| compound | space group | case | method | remark | result | measured |
|---|---|---|---|---|---|---|
| hexagonal S8 Ta1 W3 | P6̄m2 | - | r2SCAN+rVV10 | doubtful | DOS near EF (about ±0.4 eV) 0.178 states/eV per atom | - |
| rhombohedral Al3 In4 Sb7 | R3m | R3m order with 29% unlike pairs | PET-OMat-S (machine-learned potential) | - | VRH shear modulus G 20.60 GPa; Young's modulus E in the Hill approximation 52.98 GPa; elastic tensor component C11 72.71 GPa; elastic tensor component C12 28.28 GPa; elastic tensor component C13 22.13 GPa; elastic tensor component C33 81.10 GPa | - |
| MoP | P-6m2 | +1% biaxial strain in the (11-20) plane | r²SCAN | - | perpendicular strain ε⊥ along the (112̄0) normal -0.721 % | - |
| hexagonal Cd1 Mg1 Se3 Zn1 | P6₃mc | - | GGA-PBEsol | - | Debye temperature from elastic constants 217.7 K | - |
| β-PbO2 | P42/mnm | +1% biaxial strain in the (001) plane | WC | - | total energy per atom referenced to zero strain 1.283 meV atom⁻¹; mean in-plane stress (negative in compression) 1.497 GPa | - |
| triclinic C₉H₃BCl₄F₂N₂ | P1̄ | - | HSE06+D3(BJ) | - | mean atomic volume 13.9 A^3/atom | volume = 13.74 Å³/atom (90 K, diffraction) |
| tetragonal Ag6 Cd1 Ge1 | P4/mmm | - | PET-OMat-S (machine-learned potential) | - | VRH shear modulus G 14.75 GPa; Young's modulus E in the Hill approximation 41.67 GPa; elastic tensor component C11 85.17 GPa; elastic tensor component C12 78.01 GPa; elastic tensor component C13 75.49 GPa; elastic tensor component C33 91.46 GPa | - |
| tetragonal Ga1 O2 Sb1 Se1 | P4mm | -0.75% biaxial strain in the (001) plane | HSE | - | mean atomic volume 16.2 A^3/atom | - |
| Ti2TaCu6 | P6/mmm | at 1.5 GPa | GGA-PBEsol | - | mean atomic volume 12.9 A^3/atom | - |
| Pu2C3-type yttrium sesquicarbide | - | -3% uniaxial strain along [110] | mBEEF | - | DOS near EF (about ±0.4 eV) 0.278 states/eV per atom; total energy per atom referenced to zero strain 1.340 meV atom⁻¹; applied uniaxial stress (σ > 0 for tension) -4.172 GPa | - |
| In3GaP2As2 | Cmm2 | - | PET-MAD-S 1.6+D3(BJ) (machine-learned potential) | - | mean atomic volume 25.2 A^3/atom | - |
| orthorhombic Ge1 Mg1 Pb2 Te4 | Cmmm | - | HSE | - | calculated direct gap Eg,dir 1.053 eV | - |